Simulation summary

fluorite CdF₂ [No. 225] / LDA (VWN) / calculated min. direct gap: 3.211 eV; vs experiment: smallest direct gap 8.7 eV
CsH₂K [No. 160], lattice parameters set to CsRbH₂ values / B3LYP / calculated min. direct gap: 4.099 eV
CaOSZn [No. 186], uniaxial [11-20] strain of +1.5% / SCAN0 / calculated min. direct gap: 4.998 eV; vs experiment: unstrained CaOSZn (P63mc): band gap 4.27 eV (powder, diffuse reflectance)
Bi₂MgO₄ [No. 12] / HSE06 / calculated min. direct gap: 3.735 eV
SrCaO4 [C2] / r2SCAN+D3(BJ)-ATM / calculated min. direct gap: 4.103 eV
Ba₄CaTe₅ [No. 139], +1.6% equibiaxial strain in (110) / HSE06 / calculated min. direct gap: 2.305 eV / energy difference ΔE with respect to the unstrained lattice: 5.010 meV/atom / average in-plane normal stress (+ tensile, − compressive): 1.151 GPa
orthorhombic AgAlO₂, uniaxial [001] strain of +3% / PBEsol+D3(BJ) / calculated min. direct gap: 0.903 eV
VMnAl2 [F-43m] / optB86b-vdW / calculated min. direct gap: 0.532 eV